First-principles data

compound & symmetry & system & method & result & measured \\
\hline
wurtzite aluminium nitride & No. 186 & +1% strain applied along the [0001] axis & PET-OMat-S (machine-learned potential) & lowest zone-center optical phonon frequency (negative if imaginary) 233.3 cm-1; average κ$_{L}$ at 300 K 263.7 W m-1 K-1; lattice thermal conductivity perpendicular to the c axis at 300 K 273.1 W m-1 K-1; c-axis phonon thermal conductivity κ$_{ph}$ at T = 300 K 244.8 W m-1 K-1; average lattice thermal conductivity of the isotopically pure crystal at 300 K 264.0 W m-1 K-1 & unstrained AlN (P63mc): thermal conductivity = 260 W/(m K) (ceramic, >99.8% purity), thermal conductivity = 285 W/(m K) (295 K); unstrained AlN (wurtzite, P63mc): thermal conductivity = 2.85 W/(cm K), or 285 W/(m K) (300 K, highest measured value) \\
tetragonal PdRu$_{2}$Hf$_{3}$ & No. 123 & - & SevenNet-l3i5 (machine-learned potential) & lowest zone-center optical phonon frequency (negative if imaginary) 32.68 cm-1 & - \\
orthorhombic SrBa$_{2}$O$_{3}$ & No. 71 & - & rigid-ion Morse (force field) & lowest zone-center optical phonon frequency (negative if imaginary) 86.93 cm-1 & - \\
tetragonal Zn$_{2}$GeTe$_{4}$ & No. 121 & - & r²SCAN & lowest zone-center optical phonon frequency (negative if imaginary) 57.26 cm-1 & - \\
hexagonal BN (boron nitride) & No. 187 & - & r2SCAN+rVV10 & lowest zone-center optical phonon frequency (negative if imaginary) 54.71 cm-1 & - \\
orthorhombic Co$_{2}$NbB$_{4}$ & No. 71 & - & PET-OMat-S (machine-learned potential) & lowest zone-center optical phonon frequency (negative if imaginary) 190.5 cm-1 & - \\
tetragonal MoBa$_{2}$O$_{4}$ & No. 139 & - & r²SCAN & lowest zone-center optical phonon frequency (negative if imaginary) 93.87 cm-1 & - \\
Nb8Ag & I4/mmm & +1% biaxial strain in the (001) plane, other dimensions held & PBEsol & lowest zone-center optical phonon frequency (negative if imaginary) 100.5 cm-1 & - \\